Q: What does B3LYP give for Rb2In2(Te4O10)(TeO3)2 (P-1) (on the r2SCAN structure)?
A: The theoretical smallest direct gap is 4.79 eV.

Task: estimate the HLE17 result for Zn2MoO4(TeO3) (P21) (on the r2SCAN structure).
Answer: theoretical smallest direct gap 3.66 eV

In the lab, Tl2CdSnSe4 (I-42m) shows a band gap of 1.39 eV (optical).
Task: estimate the G₀W₀@PBE result for Tl2CdSnSe4 (I-42m) (on the r2SCAN+rVV10 structure).
Answer: theoretical smallest direct gap 1.37 eV

When CuSCN (rhombohedral beta-CuSCN, R3m) is measured, the smallest direct gap is 3.84 eV (film, UV-vis absorption).
Task: estimate the r2SCAN+D4 result for CuSCN (Pbca).
Answer: theoretical smallest direct gap 2.66 eV

Experiment gives CdTe (F-43m) a band gap of 1.43 eV (zincblende, 298 K).
Q: What does QSGW with the vertex give for zinc blende CdTe (on the r2SCAN+rVV10 structure)?
A: The theoretical smallest direct gap is 1.94 eV.

Measurements on La4InSbS9 (P41212) find an optical gap of 2.07 eV.
Task: estimate the PBE0 result for La4InSbS9 (P41212).
Answer: theoretical smallest direct gap 3.91 eV

Task: estimate the HSE result for Ba2YbTaO6 (Fm-3m).
Answer: theoretical smallest direct gap 4.99 eV

In the lab, PbSe (Fm-3m) shows a smallest direct gap of 0.29 eV (rocksalt, 300 K).
Q: What does revPBE+D3 give for rock-salt PbSe (Fm-3m)?
A: The theoretical smallest direct gap is 0.33 eV.

Q: What does r2SCANh give for Ba2BiInS5 (Cmc21) (on the r2SCAN+rVV10 structure)?
A: The theoretical smallest direct gap is 2.81 eV.

Measurements on BaMgF4 (Cmc21) find an optical gap of 9.5 eV (absorption onset from transmission and excitation spectra).
Q: What does B3LYP give for BaMgF4 (Cmc21)?
A: The theoretical smallest direct gap is 9.37 eV.

Q: What does B3LYP give for Cs2Sb (Pnma) (on the r2SCAN+rVV10 structure)?
A: The theoretical smallest direct gap is 1.39 eV.

When BiNbO4 (P-1) is measured, the optical gap is 3.36 eV (at an unstated temperature, by diffuse reflectance, on a polycrystal).
Task: estimate the r2SCAN0 result for BiNbO4 (Pnna).
Answer: theoretical smallest direct gap 5.52 eV